Calculated properties

Crystal	Symmetry	Case	Method	Remark	Result	experimental value
rutile VO2	P42/mnm	-1.5% uniaxial strain along [110]	DFT (LDA)	-	calculated band gap 0.0 eV	unstrained VO2 (P21/c): band gap 0.6 eV
MoPt₃Cu₂	P4/mmm, #123	-	DFT-r2SCAN	-	calculated band gap 0.0 eV	-
PdPt₃In₄	Im3̄m, #229	-	DFT-r2SCAN	-	V/N 18 Å³ per atom	-
bismuthinite (bismuth sulphide)	Pnma, #62	uniaxial [001] strain of -2%	rev-vdW-DF2	-	CBM effective mass 0.54 m0	Bi2S3 (Pnma): electron mass 0.76 m_e (polycrystal, 3.4e+19 carriers per cm³, 295 K)
TiWNiAl₅	P2, #3	uniaxial [010] strain of -1.5%	PET-OMat-S (machine-learned potential)	-	V/N 15 Å³ per atom	-
CoAgCu₃	R3m, #160	-1% biaxial strain parallel to (0001)	BEEF-vdW	-	density of states within about 0.2 eV of the Fermi energy 0.542 states/eV per atom; spin polarisation near the Fermi level -45.66 %; highest spin magnetic moment among all atomic sites 1.720 μB; strain energy Es 2.320 meV/atom; mean in-plane normal stress in the tension-positive convention -2.755 GPa	-
Rb2LiCdF6	Fm-3m	+0.5% biaxial strain in the (001) plane	optB88-vdW	-	density of states within about 0.2 eV of the Fermi energy 0.871 states/eV per atom; strain energy Es 0.272 meV/atom; mean in-plane normal stress in the tension-positive convention 0.401 GPa	-
C₇H₁₁NO₄	P2₁, #4	under 2 GPa pressure	r²SCAN+D3(BJ)	without LO-TO splitting	top zone-centre optical mode 3620 cm^-1	-
Ga₅Al₃N₄As₄	R3m, #160	-	DFT-PBEsol	-	V/N 16 Å³ per atom	-
Fe₂PtNiSi₄	Amm2, #38	-	DFT-PBEsol	-	net magnetic moment μ 0.3 μ_B/atom	-
TiVO₄	I4₁md, #109	uniaxial [100] strain of -1%	MGGAC	-	highest spin magnetic moment among all atomic sites 1.037 μB	-
Al₂LaSi₂	P4/mmm, #123	-	DFT-r2SCAN	doubtful	density of states within about 0.2 eV of the Fermi energy 0.433 states/eV per atom	-
C₁₂H₈N₂O₄	P1̄, #2	under 1 GPa pressure	rVV10	-	CBM effective mass 0.92 m0	-
AgAu5Sn4Sb4	P-1	at 2 GPa	SOGGA	-	V/N 23 Å³ per atom	-
LiYTi₂O₆	R3, #146	-	DD-RSH-CAM	-	calculated band gap 5.9 eV	-
Ca₂AuO₂Cl	R3̄m, #166	-	MACE-MPA-0+D3(BJ) (machine-learned potential)	-	bulk modulus B 67 GPa	-
PbNS₃	R3̄, #148	-	r²SCAN+rVV10	-	V/N 20 Å³ per atom	-
CuBiW₂O₈	P1, #1	under 10 GPa pressure	DFT-PBEsol	doubtful: the gap is so narrow that the bands may be inverted	orientationally averaged effective hole mass (harmonic average) 1.415 m0	-
RhAg₂Cu₂Al₅	Cm, #8	-	DFT-HSE06	-	formation energy per atom -0.3 eV per atom	-
Sr₂Rh₂GeSi	P4mm, #99	-	DFT-PBEsol	without LO-TO splitting	top zone-centre optical mode 353 cm^-1	-
ordered MgS₀.₅Te₀.₅	Pmc2₁, #26	-	MACE-MPA-0 (machine-learned potential)	-	formation energy per atom -1.1 eV per atom	-
dimagnesium silicide (Mg₂Si)	Pnma, #62	uniaxial [001] strain of +0.8%	DFT-PBEsol	-	density of states within about 0.4 eV of the Fermi energy 0.235 states/eV per atom; strain energy Es 0.460 meV/atom; tension-positive uniaxial stress 0.802 GPa	-
Ti₆TaAl₅	Cmmm, #65	-	r²SCAN+rVV10+SOC	-	calculated band gap 0.0 eV	-
Cr2Ir	Cmcm	-	optB88-vdW	doubtful: the average over energy may be far from the value at the Fermi level itself, and can even change the other way	density of states within about 0.2 eV of the Fermi energy 1.124 states/eV per atom	-
CsAlSe2	C2/c	on the lattice of CsGaSe2	SevenNet-l3i5+D3(BJ) (machine-learned potential)	-	isotropic shear modulus μ (Hill approximation) 6.34 GPa; modulus of elasticity (Hill average) 16.29 GPa; Poisson's ratio from the Hill-averaged bulk and shear moduli 0.284; longitudinal acoustic velocity (polycrystalline average) 2.334 km s⁻¹; polycrystalline transverse sound velocity 1.281 km s⁻¹; Debye temperature from elastic wave velocities 131.1 K	-
Ca₂MgZnN	P4/mmm, #123	-	SevenNet-l3i5 (machine-learned potential)	-	formation energy per atom -0.5 eV per atom	-
SrPbMo₂O₈	I4̄, #82	uniaxial [001] strain of -0.8%	OFR2	-	strain energy Es 0.258 meV/atom; tension-positive uniaxial stress -0.600 GPa	-
MnCoGe	P6₃/mmc, #194	uniaxial [112̄0] strain of -1.5%	PBEsol+DMFT	-	maximum dynamically screened moment of a d shell in the paramagnetic state 2.720 μB; maximum instantaneous local moment of a d shell 3.071 μB	-
C10H4N4S4	P21/c	at 2 GPa	r²SCAN+rVV10	-	calculated band gap 1.5 eV	C10H4N4S4 (P21/c) at ambient pressure: optical gap 2.61 eV (powder, diffuse reflectance)
americium(III) oxychloride (AmOCl)	-	nanosheet	DFT-r2SCAN	doubtful	density of states within about 0.2 eV of the Fermi energy 0.532 states/eV per atom; spin polarisation near the Fermi level 100 %	-
arsenic sulfoiodide (AsSI)	P1̄, #2	-	DFT (LDA)	doubtful: it includes the strain energy of another functional's geometry	formation energy per atom -0.4 eV per atom	-
Rh₂VAl	Fm3̄m, #225	-	DFT (LDA)	-	density of states within about 0.2 eV of the Fermi energy 1.420 states/eV per atom; Fermi velocity averaged over the Fermi surface 1.879 10⁵ m/s; spin polarisation near the Fermi level 44.08 %; highest spin magnetic moment among all atomic sites 0.840 μB	-